## LaSI (lanthanum sulfoiodide) (space group #59)
r²SCAN+D4 results
mean atomic volume: 39.8 Å³/atom

## LiAlMo2O8 (lithium aluminum molybdate) (space group #5)
r2SCAN meta-GGA results
mean atomic volume: 23.0 Å³/atom
lab value: LiAlMo2O8 (P-1): volume = 12.83 Å³/atom (diffraction)

## strontium gallium iodide (SrGa2I4) (space group #139)
r²SCAN+rVV10 results
mean atomic volume: 39.4 Å³/atom

## Mn3SeS2 (space group #139)
HSE06+D3 results
mean atomic volume: 17.6 Å³/atom